compound	space group	theory	highest mode slope [cm-1/GPa]	highest mode Gruneisen parameter	least Gruneisen parameter of modes from 50 cm-1	bulk modulus [GPa]	observed
Zr5Sn3Se	P63/mcm	r²SCAN	3.7	1.55	1.1	116	-
Li2SiF6 (lithium hexafluorosilicate)	P321	r²SCAN	5.3	0.35	0.13	53	-
kesterite Cu2ZnSnSe4	I-4	r²SCAN	4.9	1.40	-1.4	64	-
AgZnNiF6 (silver zinc nickel fluoride)	C2/c	r2SCAN+U	6.9	1.07	-1.0	74	-
gamma′-Fe4N	Pm-3m	r²SCAN	5.8	1.61	1.27	197	bulk modulus = 155 GPa (high-pressure X-ray diffraction at room temperature)
SrAl4O7 (strontium dialuminate)	C2/c	r²SCAN	6.2	0.73	-1.4	113	-
ordered Mg0.5Cd0.5Te	I-42d	r2SCAN+rVV10	9.9	1.52	-1.2	40	-
AgCu2PS4	I-42m	r²SCAN	7.4	1.22	0.62	79	-
Ag2CuSbSe4	I-42m	r2SCAN+rVV10	4.5	1.18	-0.9	57	-
Ruddlesden-Popper Ba2SnO4	I4/mmm	r²SCAN	12.2	2.22	0.19	110	-
CaPdSi (calcium palladium silicide)	P21/c	r²SCAN	3.3	0.56	-0.6	65	-
half-Heusler NiSbTi	-	r²SCAN	3.5	2.02	1.83	131	-
YOs2Si2	I4/mmm	r²SCAN	5.9	2.54	0.9	176	-
SmPd2Ge2 (samarium palladium germanide)	I4/mmm	r²SCAN	4.9	2.36	1.85	120	-
La7Mo7O30 (lanthanum molybdenum oxide)	R-3	r2SCAN+U	2.6	0.34	0.12	113	-
Ca3OSi	Imma	r²SCAN	9.9	1.63	-1.6	65	-
scheelite-type F4SrZn	-	r²SCAN	4.6	0.64	-4.0	66	-
ordered inverse spinel magnesium indium oxide	P4122	r²SCAN	6.0	1.40	-0.8	156	-
ScCrO3 (scandium chromite)	Pnma	r2SCAN+U	3.6	1.06	-0.5	212	-
ZrPdGe (zirconium palladium germanide)	Pnma	r²SCAN	3.1	2.00	1.6	160	-
Ag2CdSnSe4 (silver cadmium tin selenide)	I-42m	r2SCAN+rVV10	5.5	1.26	-1.2	53	-
Ba3Lu2O7 (barium lutetium oxide)	I4/mmm	r²SCAN	10.3	1.98	0.6	102	-
ordered GeSe0.75S0.25	P-1	r2SCAN+rVV10	0.6	0.06	-0.26	26	-
Ta6S (tantalum sulfide)	P-1	r²SCAN	3.5	1.81	-1.7	204	-